[r2SCAN meta-GGA] orthorhombic Fe3CrIn2O9 (space group Ama2): magnetic moment = 0.1 Bohr magnetons per atom
[PW91] TiMnS4 (space group P21/c): magnetic moment = 0.4 Bohr magnetons per atom
[DFT (PBE)] orthorhombic CrTaO4 (chromium tantalate) (space group Cmcm): magnetic moment = 0.5 Bohr magnetons per atom
[DFT (PBEsol)] hcp cobalt, +1.6% biaxial strain in (0001), no Poisson relaxation: magnetic moment = 1.6 Bohr magnetons per atom [measured: unstrained Co (P63/mmc): saturation moment per atom = 1.7 μB (0 K)]
[DFT (PBEsol)] B20 MnSi (space group P213), +1% biaxial strain in the (001) plane: magnetic moment = 0.5 Bohr magnetons per atom [measured: unstrained MnSi (P213): saturation moment per atom = 0.2 μB (magnetization measurement)]
[rev-vdW-DF2] SbMnO3 (space group I4mm): magnetic moment = 0.0 Bohr magnetons per atom
[DFT (PBEsol)] NdAuOS (space group P4/nmm): magnetic moment = 0.7 Bohr magnetons per atom
[DFT (PBEsol)] orthorhombic CoFeB2 (space group Pmc21): magnetic moment = 0.3 Bohr magnetons per atom
[PBE+U] trigonal Ni3TiEu2 (space group P-3): magnetic moment = 2.4 Bohr magnetons per atom
[DFT (PBE)] ScLuTi2O6 (space group P-3m1), +1.6% biaxial strain in the (10-10) plane: magnetic moment = 0.1 Bohr magnetons per atom
[DFT (PBEsol)] tetragonal Ni6PtFe (space group P4/mmm), +3% (001) biaxial strain (remark: doubtful): magnetic moment = 0.8 Bohr magnetons per atom
[DFT (PBE)] tetragonal TaTiBa2O6 (space group P4/mmm), +2% biaxial strain in (001), no Poisson relaxation: magnetic moment = 0.0 Bohr magnetons per atom
[DFT (PBE)] trigonal Ni9Fe2Mn (space group P-3m1), +1.5% (0001) biaxial strain: magnetic moment = 1.2 Bohr magnetons per atom
[DFT (PBE)] hexagonal Fe5Sc (space group P6/mmm): magnetic moment = 1.5 Bohr magnetons per atom
[PBE+U] trigonal CrMgLiF6 (space group P321): magnetic moment = 0.3 Bohr magnetons per atom
[MS2] trigonal Al5Ag2Co (space group P-3m1), +1.6% [0001] uniaxial strain, lateral dimensions fixed: magnetic moment = 0.1 Bohr magnetons per atom
[DFT-LDA] monoclinic VCr2Te4 (space group C2/m): magnetic moment = 1.1 Bohr magnetons per atom
[DFT (PBEsol)] L21 Fe2MnSi, +2.4% strain applied along the [111] axis: magnetic moment = 0.8 Bohr magnetons per atom [measured: unstrained Fe2MnSi (Fm-3m): saturation moment per atom = 0.525 μB (magnetization)]
[BLYP] tetragonal Pd5CoFe2 (space group P4/mmm): magnetic moment = 1.2 Bohr magnetons per atom
[revPBE] antiperovskite ZnFe3N: magnetic moment = 1.2 Bohr magnetons per atom [measured: saturation moment per atom = 0.9576 μB (5 K, magnetometry)]
[mBJ] rhombohedral BaMnO3 (barium manganite) (space group R3m), +1.5% (0001) biaxial strain: magnetic moment = 0.2 Bohr magnetons per atom
[DFT (PBEsol)] monoclinic AgCo4 (space group C2), shear strain of +2.25% between the [100] and [010] directions: magnetic moment = 1.3 Bohr magnetons per atom
[DFT (PBE)] orthorhombic Co17FeLa2Ge8 (space group Fmmm): magnetic moment = 0.6 Bohr magnetons per atom
[DFT-LDA] CdI2-type vanadium(II) chloride (space group P-3m1) (remark: not the ground state): magnetic moment = 1.0 Bohr magnetons per atom
[DFT (PBEsol)] orthorhombic MnHfSi2 (space group Pmn21): magnetic moment = 0.2 Bohr magnetons per atom
[DFT-LDA] tetragonal VTaSe5 (space group I4mm): magnetic moment = 0.0 Bohr magnetons per atom
[DFT (PBE)] FeCoB (space group Amm2), +1.5% uniaxial strain along [100]: magnetic moment = 1.0 Bohr magnetons per atom
[HSE06+D3(BJ)-ATM] HgCuAl2O4 (space group P-6m2): magnetic moment = 0.0 Bohr magnetons per atom
[r2SCAN meta-GGA] FeCoPdNi (space group Pmmm), -1.5% uniaxial strain along [010]: magnetic moment = 1.4 Bohr magnetons per atom [measured: unstrained Fe0.25Co0.25Ni0.25Pd0.25 (alloy, Fm-3m): saturation moment per atom = 1.458 μB (50 K, isothermal magnetization curve)]
[r2SCAN meta-GGA] orthorhombic MnZnAg2F7 (space group Imma): magnetic moment = 0.4 Bohr magnetons per atom
[revPBE] tetragonal CoMnBa2O6 (space group P4/mmm): magnetic moment = 0.6 Bohr magnetons per atom
[AM05] trigonal CrNbHfN3 (space group P3m1), +1% strain applied along the [0001] axis: magnetic moment = 0.4 Bohr magnetons per atom